First-principles data

[DFT (LDA)] CaYC4 (Cmmm), +1% uniaxial strain along [001]: calculated bandgap energy = 0.00 eV
[AM05] bismuth iron oxide (BiFeO3) (Pm, #6) (remark: not the ground state): calculated bandgap energy = 0.00 eV
[DFT-HSE06] WRhAl (P3112): calculated bandgap energy = 0.00 eV
[RS-DDH] AgGaSiSe4 (I-4), on the lattice of AgInSiSe4: calculated bandgap energy = 2.48 eV [experiment: unstrained AgGaSiSe4 (orthorhombic): band gap = 2.33 eV (300 K)]
[SCAN] KLiSe (P4/nmm, #129), P = 1.5 GPa: calculated bandgap energy = 3.42 eV
[MGGAC] BaPb2F6 (Immm, #71), P = 2.5 GPa: calculated bandgap energy = 4.71 eV
[rVV10] PdPtSn2S8 (P-1, #2), +3.6% biaxial strain in (100), no Poisson relaxation: calculated bandgap energy = 0.33 eV
[DFT-r2SCAN] Cr2Ni (Fd-3m, #227): calculated bandgap energy = 0.00 eV
[DFT-HSE06] MgPb4Se2Te3 (R3m, #160): calculated bandgap energy = 1.16 eV
[DFT-HSE06] Cs2Na2SeIBr (I4mm): calculated bandgap energy = 3.21 eV
[GW (G0W0 from PBE)] ordered Ga0.25Al0.75N (R3m, #160), biaxially strained by +1% in the (0001) plane: calculated bandgap energy = 4.12 eV [experiment: Ga0.25Al0.75N (alloy, wurtzite, P63mc): band gap = 5.25 eV (film, 300 K, deep-UV photoluminescence)]
[LAK] CaAl2Si2-type BaCd2As2, P = 1 GPa: calculated bandgap energy = 0.94 eV [experiment: BaCd2As2 (P-3m1) at ambient pressure: band gap = 0.73 eV (powder, photoluminescence)]
[DFT-HSE06] Mo2RhCo (Pmmm, #47), ε = +3.6% along [001], all other strain components zero: calculated bandgap energy = 0.00 eV
[r2SCAN0] zinc silicon nitride (ZnSiN2) (P3m1, #156), P = 3 GPa: calculated bandgap energy = 3.15 eV
[DFT-PBEsol] Sr2BaGa (P4mm, #99): calculated bandgap energy = 0.00 eV
[DFT-HSE06] Sr2GeSe3 (P-3m1, #164): calculated bandgap energy = 2.15 eV